First-principles data

Q: What does r²SCAN give for tetragonal VOF (No. 92)?
A: The largest on-site spin moment is 1.645 μ_B.

Q: What does HSE06 give for trigonal Zr3VS2Se6 (No. 156)?
A: The largest on-site spin moment is 1.382 μ_B.

Q: What does HSE06 give for cubic manganese telluride MnTe2 (No. 227)?
A: The largest on-site spin moment is 3.982 μ_B.
As measured, MnTe2 (Pa-3) has an ordered moment of 4.28 μB (for Mn, at 4 K).

Q: What does vdW-DF2 give for cubic SrCu3Ge4O12 (No. 204) (at the lattice parameters of SrCu3Sn4O12)?
A: The largest on-site spin moment is 0.537 μ_B.

Task: estimate the LAK result for wurtzite MnTe (P63mc) (+2% biaxial strain in the (10-10) plane) (remark: not the ground state).
Answer: largest on-site spin moment 4.456 μ_B
Experimentally, unstrained MnTe (NiAs type, P63/mmc) has an ordered moment of 5 μB (for Mn).

Q: What does r²SCAN give for hexagonal silver uranium fluoride Ag2UF6 (No. 189)?
A: The largest on-site spin moment is 1.693 μ_B.

Task: estimate the rMS-RPBEl result for monoclinic barium vanadium iodide BaVI4 (No. 10) (parallel (FM) spin order).
Answer: largest on-site spin moment 2.669 μ_B

Task: estimate the HSE06 result for Pb2MnWO6 (C2/m) (spins up-up-down).
Answer: largest on-site spin moment 4.546 μ_B and relative total energy (ferromagnetic start = 0) -6.889 meV per Mn atom

Q: What does PBEsol give for tetragonal thallium iron tin telluride Tl2FeSnTe4 (No. 121)?
A: The largest on-site spin moment is 3.094 μ_B.

Task: estimate the HSE06 result for Fe4Se5 (Cmcm) (remark: not the ground state; doubtful: the result may owe much to the strain of another method's geometry).
Answer: largest on-site spin moment 3.172 μ_B

Q: What does r2SCANh give for ilmenite NiTiO3 (No. 148)?
A: The largest on-site spin moment is 1.706 μ_B.
In the lab, it shows an ordered moment of 2.25 μB (ilmenite, for Ni).

Q: What does HSE06 give for rhombohedral calcium chromium fluoride CaCrF6 (No. 166) (remark: doubtful: the run may have ended in a false, metastable or unconverged electronic or spin state)?
A: The largest on-site spin moment is 2.102 μ_B.

Q: What does PBEsol+SOC give for monoclinic iron tin fluoride Fe7Sn7F34 (No. 12) (remark: not the ground state)?
A: The largest on-site spin moment is 4.114 μ_B and the maximum absolute local orbital moment is 0.110 μ_B.

Q: What does PBEsol give for trigonal strontium indium vanadium fluoride SrInVF6 (No. 149) (at the lattice parameters of CaInVF6)?
A: The largest on-site spin moment is 1.838 μ_B.

Q: What does r²SCAN give for rutile VO2 (AFM ↑↑↓↓)?
A: The largest on-site spin moment is 0.975 μ_B and the total energy difference ΔE relative to the FM-initialised state is 93.27 meV per V atom.

Task: estimate the r²SCAN result for monoclinic magnesium nickel oxide MgNi2O3 (No. 12).
Answer: largest on-site spin moment 1.692 μ_B

Task: estimate the HSE06 result for tetragonal lead iron tantalum oxide Pb2FeTaO6 (No. 123) (remark: not the ground state).
Answer: largest on-site spin moment 4.257 μ_B
When Pb2FeTaO6 (alloy, R3m) is measured, the ordered moment is 3.08 μB (for Fe, 10 K, neutron powder diffraction).

Q: What does HSE06 give for rhombohedral chromium gallium nitride Cr2GaN (No. 166)?
A: The largest on-site spin moment is 2.988 μ_B.
When Cr2GaN (P63/mmc) is measured, the ordered moment is 1.56 μB (for Cr, 6 K, neutron powder diffraction).

Task: estimate the HSE06 result for orthorhombic molybdenum indium gallium oxide Mo2InGaO8 (No. 44) (pressurized to 5 GPa).
Answer: largest on-site spin moment 1.050 μ_B

Task: estimate the r2SCANh result for EuAgTeF (P4/nmm).
Answer: largest on-site spin moment 6.616 μ_B

Task: estimate the PBEsol result for rhombohedral silver chromium tantalum sulfide Ag2Cr3TaS8 (No. 166) (parallel (FM) spin order).
Answer: largest on-site spin moment 2.806 μ_B, electronic density of states near the Fermi level (within about 0.4 eV) 0.278 states/eV per atom and spin polarization P close to the Fermi level 46.18 %

Task: estimate the LDA result for Y6IrO12 (R-3) (+4.5% uniaxial strain along [0001]).
Answer: largest on-site spin moment 1.352 μ_B

Task: estimate the r²SCAN result for tetragonal GdCdAsO (No. 129) (biaxially strained by -2.4% in the (001) plane).
Answer: largest on-site spin moment 6.752 μ_B, energy difference ΔE with respect to the unstrained lattice 13.15 meV/atom and mean in-plane normal stress in the tension-positive convention -4.657 GPa

Task: estimate the HSEsol result for VSn2PtSe8 (P3m1) (-1.6% uniaxial strain along [0001]).
Answer: largest on-site spin moment 1.592 μ_B

Task: estimate the HSEsol result for monoclinic Sn2VSe5S (No. 8).
Answer: largest on-site spin moment 1.425 μ_B

Q: What does HSE06 give for monoclinic cadmium vanadium oxide Cd2V3O8 (No. 12)?
A: The largest on-site spin moment is 1.004 μ_B.

Task: estimate the PBE+U result for hexagonal europium platinum carbide EuPt2C (No. 180).
Answer: largest on-site spin moment 6.700 μ_B

Task: estimate the HSE06 result for trigonal silver rhenium fluoride Ag2ReF6 (No. 164).
Answer: largest on-site spin moment 1.518 μ_B

Q: What does r²SCAN give for orthorhombic cesium erbium cadmium telluride CsErCdTe3 (No. 63) (under uniaxial strain of +1.5% in the [001] direction, other dimensions fixed)?
A: The largest on-site spin moment is 2.840 μ_B.

Task: estimate the HSE06 result for rhombohedral sodium zinc manganese chloride Na2ZnMnCl6 (No. 146).
Answer: largest on-site spin moment 4.557 μ_B

Task: estimate the LDA result for GdSCl (P4/nmm).
Answer: largest on-site spin moment 6.886 μ_B

Q: What does PBEsol+SOC give for monoclinic Mn2GeCl6 (No. 12)?
A: The largest on-site spin moment is 4.432 μ_B and the maximum absolute local orbital moment is 0.003 μ_B.